r2SCAN+D3(BJ) gives a two-dimensional crystal of HfSnS2Se2 (space group P2/m) (2 ML) an IP of 6.41 eV. PBE predicts that a (001) slab of rutile germanium oxide (space group P42/mnm) (5.8 Å slab) has a CBM depth below vacuum of 5.90 eV. r2SCAN gives the point defect Cu_{Fe} in LiFeP (space group P4/nmm) (1 of 8 replaced) a unit cell dimension a of 3.669 Å, a c of 5.864 Å, a mean distance between the dopant and its 4 nearest neighbours of 2.304 Å and a change in average atomic volume of 0.225 %. PBE gives a (001) slab of rock-salt zinc(II) oxide (13.0 Å slab) an average nearest-neighbor distance of 2.158 Å, a distance between the top and bottom atomic planes of the slab of 10.87 Å and a separation of the closest pair of atoms of 2.137 Å. LDA predicts that the point defect Zn_{Fe} (site 3 of 4) in Fe5Ni3 (space group C222) (20% zinc-substituted, +2% equibiaxial strain in (001) ∥ cubic {110}) has a near-Fermi-level density of states (DOS, window half-width ≈ 0.4 eV) of 1.016 states/eV per atom, a spin polarization near the Fermi level of -45.75 %, a total magnetic moment per cell of 11.44 μB and a maximum local spin moment of 2.520 μB. HSEsol gives a neutral S vacancy (next to 2 Hf and 1 Zr) in a sheet of Hf2ZrS6 (27-atom cell) (remark: doubtful) a CBM depth below vacuum of 4.75 eV. PBEsol gives TaWMoSi6 (space group Fmm2) an atomic volume of 13.7 Å^3/atom. PBEsol predicts that the (11-20) surface of Cd2SSe (space group P3m1) (10.5 Å film) has a CBM depth below vacuum of 4.37 eV. PBEsol predicts that a (010) slab of C54 titanium digermanide (space group Fddd) (4.3 Å slab) has a specific surface energy of 1.66 J m-2. PW91 gives the (001) surface of tetragonal WSi2 (space group I4/mmm) (7.8 Å film) a near-Fermi-level density of states (DOS, window half-width ≈ 0.2 eV) of 0.571 states/eV per atom. PBEsol predicts that TaSbO4F2 (space group I-42m) has an enthalpy of formation of -2.18 eV per atom. PBE+D3 gives the point defect v_{S}⁰ in a sheet of ordered AlSe0.5S0.5 (supercell of 36 atoms) a CBM depth below vacuum of 4.31 eV. PBE predicts that a (001) slab of MnP-type chromium monophosphide (space group Pnma) (8.9 Å slab) (remark: doubtful) has a specific surface energy of 2.06 J m-2. PBEsol gives titania (TiO2) (space group P3121) a calculated bandgap of 3.29 eV. Experimentally, TiO2 (anatase, I41/amd) has a band gap of 3.18 eV. PBE+D3(BJ) predicts that the (010) surface of Ga2AsP (space group Cm) (11.7 Å film) (remark: doubtful: it includes the strain energy of another functional's geometry) has a specific surface energy of 0.83 J m-2. PBEsol predicts that Ba3In2O6 (space group I4/mmm) has an atomic volume of 17.1 Å^3/atom. Experimentally, it has a volume of 17.29 Å³/atom (diffraction). PBE+U+D3 predicts that a (11-20) slab of lanthanum copper oxysulfide (LaCuOS) (space group P-6m2) (8.0 Å slab) has a CBM depth below vacuum of 1.20 eV. PBE+D3(BJ) gives BiSb3SSe5 (space group Cm) an atomic volume of 26.3 Å^3/atom. optB88-vdW predicts that ordered SnS0.5Se1.5 (space group Pc) has a direction-averaged hole mass m_h (harmonic mean) of 1.317 m₀. HSE06@PBE predicts that AlBN2 (space group P3m1) has a calculated minimum direct band gap of 6.455 eV. AM05 predicts that a (001) slab of CoNiSi2 (space group P21) (4.4 Å slab) has a calculated bandgap of 0.00 eV. HSE06 gives a sheet of GeBiSbTe4 (remark: doubtful: the step to a band edge, which was taken from another method's bands, may not hold here) a CBM depth below vacuum of 4.72 eV. PBE predicts that a (110) slab of AgO4I (space group I-42m) (7.4 Å slab) has an average nearest-neighbor distance of 1.892 Å, a distance between the top and bottom atomic planes of the slab of 6.200 Å and a separation of the closest pair of atoms of 1.802 Å. r2SCAN+D3(BJ) gives a two-dimensional crystal of ordered In0.5Ga0.5S (space group P63mc) (4 ML) a cleaving energy of 0.29 J m-2.